DFT results

Q: What does GGA-PBEsol give for UGa3 [P4/mmm] (remark: not the ground state)?
A: The atomic volume is 18.4 Å³/atom.
As measured, UGa3 (Pm-3m) has a volume of 19.16 Å³/atom (diffraction).

Q: What does MACE-MPA-0 (machine-learned potential) give for trigonal HfZrCo₄ [P3̄m1, No. 164]?
A: The wavenumber of the lowest-lying optical phonon at the Brillouin zone centre (negative if imaginary) is 64.49 cm⁻¹.

Task: estimate the r²SCAN result for orthorhombic Cu₂GeTe₃ [Imm2, No. 44] ([001] axis strained uniaxially by +1%).
Answer: lattice constant a 4.268 angstrom, unit-cell parameter b 12.62 angstrom, lattice parameter c 5.991 angstrom, ρ_calc 5.998 g/cm3, average nearest-neighbour interatomic distance 2.568 angstrom and d_min(Ge–first shell) 2.616 angstrom
In experiments on Cu2GeTe3 (Imm2), a = 4.212 Å (X-ray powder diffraction, on the paper's own axes). In experiments on unstrained Cu2GeTe3 (phase not stated), the density is 5.92 g/cm³.

Task: estimate the PBEsol+SOC result for hexagonal Mn3Sn [P63/mmc].
Answer: average DOS within approximately ±0.2 eV of the Fermi level 0.855 states/eV per atom, largest local spin magnetic moment μ_spin 3.201 μB and max. abs. orbital moment on a single atom 0.010 μB
Experimentally, it has an ordered moment of 2.54 μB (single crystal, for Mn, single-crystal neutron diffraction at 300 K).